Crystal  Symmetry  Case  lab value  Functional  Remark  Result
ordered Rb0.6Na0.4Br  I4/mmm  -  -  GGA-PBE  -  density 3.088 g/cm³; mean distance to the nearest neighbour 3.222 Å; lattice constant a 4.773 Å; lattice constant c 33.13 Å; mean distance from the Rb site to its 6 nearest neighbours 3.388 Å
indium germanate  Fd-3m  ε_[111] = +2.4%, uniaxial  -  MACE-MPA-0 (machine-learned potential)  -  energy relative to the unstrained cell 2.948 meV/atom; uniaxial stress, positive in tension 3.458 GPa
InGa2PAs2  P3m1  ε_[11-20] = +2%, uniaxial  -  GGA-PBE  -  mean transverse strain -0.482 %
In3Cu5O4  C2  biaxially strained by +2% in the (001) plane  -  r2SCAN meta-GGA  -  lattice constant a 6.255 Å; lattice constant b 7.496 Å; lattice constant c 8.609 Å; density 6.019 g/cm³; mean distance to the nearest neighbour 1.952 Å; shortest distance from O to its first shell of neighbours 1.818 Å
AlCu  P-6m2  ε_[1-100] = -1%, uniaxial  unstrained AlCu (C2/m): volume = 14.03 Å³/atom (diffraction)  DFT-LDA  -  volume 12.7 Å³ per atom
BTO  Pm-3m  in the BaTaO3 lattice  unstrained BaTiO3 (Pm-3m): band gap = 3.41 eV (thermal gap from high-temperature equilibrium conductivity (above 600 C), conductivity minimum vs PO2)  r2SCAN meta-GGA  -  calculated smallest direct gap 2.186 eV
LiNiO6Cl  P312  +2% biaxial strain in the (11-20) plane  -  GGA-PBE  -  strain normal to the (11-20) plane -0.741 %
ordered BiSbSe0.5Te2.5  Cm  -  -  RPBE+D3  doubtful: it includes the strain energy of another functional's geometry  formation energy -0.21 eV per atom